crystal; space group; system; experiment; functional; computed band gap E_g [eV]
AlAsO4; P3121; +0.8% uniaxial strain along [0001]; -; HSE06@PBE; 5.68
Cu₂CdSnO₄; #164; at 1 GPa; -; PBE+D3(BJ); 0.00
Co₂Cu; #139; -; -; WC; 0.00
PbSrTi₂O₆; #225; -2% uniaxial strain along [001]; Pb0.5Sr0.5TiO3 (alloy): optical gap = 3.55 eV (film); DFT-PBE; 1.79
Cd₅ZnS₅Se; #3; +3% uniaxial strain along [001]; -; HSE06@PBE; 1.89
SnFeGe; #46; spins alternating (110) planes; -; DFT-PBEsol; 0.00
AlAs; -; -; band gap = 2.17 eV (298 K); mBJ; 2.23
Sr₂ZrSnO₆; #87; -; -; DFT-PBEsol; 4.17
ZnS; #186; started as P63mc (form 1); ZnS (sphalerite, F-43m): band gap = 3.6 eV (at Γ); rSCAN; 2.71
ordered Sn₀.₅Ge₀.₅; #166; +2.25% uniaxial strain along [11-20], other dimensions held; -; PBE+SOC; 0.00
MgGeN2; R3m; -; MgGeN2 (Pna21): band gap = 4.28 eV (film, optical transmittance); rSCAN; 0.60
YSc₃InN₅; #8; -1.5% biaxial strain in the (010) plane; -; DFT-PBE; 0.65
Li₂TaNbO₆; #146; -; -; HSEsol; 4.95
InGeSbTe4; I-4m2; at 4 GPa; -; DFT-PBEsol; 0.00
Cs₂PtCl₆; #225; -; optical gap = 2.16 eV (powder); GW (G₀W₀@PBE); 4.49
SiPI; P3m1; on the lattice of SiAsI; -; rev-vdW-DF2; 0.00